Calculated properties

According to hybrid DFT (HSE06), monoclinic CaP2S6 [C2/c, No. 15] has a computed E_g^dir of 3.11 eV and a computed energy gap including spin-orbit interaction of 3.11 eV. According to r²SCAN+rVV10, orthorhombic RbLiUS3 [Cmcm, No. 63] has a shortest Li–S distance of 2.39 angstrom, a shortest U–S distance of 2.72 angstrom and a shortest Rb–S distance of 3.35 angstrom. According to DFT (r2SCAN), monoclinic Pd2Cu6Ge [C2/m, No. 12] has an interband ε_2 at 0.5 eV of 83, an interband ε_2 at 0.75 eV of 52, an interband ε_2 at 1 eV of 37, an interband ε_2 at 1.25 eV of 26, an interband ε_2 at 1.5 eV of 22 and an interband ε_2 at 2 eV of 16. At the DFT (r2SCAN) level, Ba5MnN5 [C2/m] shows a computed E_g^dir of 0.13 eV. In experiments on CeInOS2 (P4/nmm), the volume is 20.14 Å³/atom (300 K, diffraction). At the DFT (r2SCAN) level, tetragonal CeInOS2 [P4/nmm, No. 129] shows an average volume per atom of 19.9 Å³ per atom. According to r²SCAN+rVV10, tetragonal Ba8As4OF2 [I4/mmm, No. 139] has a VB1–VB2 splitting of 0.00 eV. At the DFT (r2SCAN) level, orthorhombic PrRhO3 [Pnma, No. 62] (remark: 4f levels left out) shows a ∂E_g/∂p of 7.4 meV/GPa, a computed volume deformation potential of the band gap a_V of -1.45 eV, a computed V(∂E_g^dir/∂V) of -1.47 eV and an incompressibility K of 197 GPa. According to DFT (r2SCAN), orthorhombic CsTcO4 [Pnma, No. 62] has a shortest Tc–O distance of 1.71 angstrom and a shortest Cs–O distance of 3.12 angstrom. At the DFT (r2SCAN) level, Y4Mg3 [P6/mmm] shows an E_f of 0.00 eV atom⁻¹. According to r²SCAN+rVV10, monoclinic BaAl4Se7 [Pc, No. 7] has an electron effective mass of 0.45 m0. According to DFT (r2SCAN), monoclinic YCoSi2 [P21/m, No. 11] has a mean Y Bader volume of 14.9 Å3, a mean Co Bader volume of 14.5 Å3 and a mean Si Bader volume of 17.6 Å3. According to DFT (r2SCAN), rhombohedral Li5Tl2 [R-3m, No. 166] has a stiffness matrix element C11 of 57.3 GPa, a stiffness matrix element C12 of 11.1 GPa, a stiffness matrix element C13 of 6.8 GPa, a stiffness matrix element C33 of 74.6 GPa, a stiffness matrix element C44 of 14.4 GPa and a stiffness matrix element C14 of 11.8 GPa. At the r²SCAN+U level, rhombohedral BaNi3(CO3)4 [R32, No. 155] shows a m_n* parallel to the (001) plane of 3.8 m0 and an electron m* (∥ c) of 41 m0. According to DFT (r2SCAN), orthorhombic Ba2Pt4In3 [Cmce, No. 64] has a shortest Pt–In distance of 2.77 angstrom and a shortest Ba–Pt distance of 3.08 angstrom. According to DFT (r2SCAN), tetragonal BaPt2Si4 [I4/mmm, No. 139] has a DOS at E_F with SOC of 0.45 per eV per atom. According to DFT (r2SCAN), tetragonal Ta3W2Ru [P4/mmm, No. 123] has a color coordinate L* of 81, an a* coordinate in CIELAB color space of 0.00, a yellowness (b*) of 3 and a C*_ab of 3.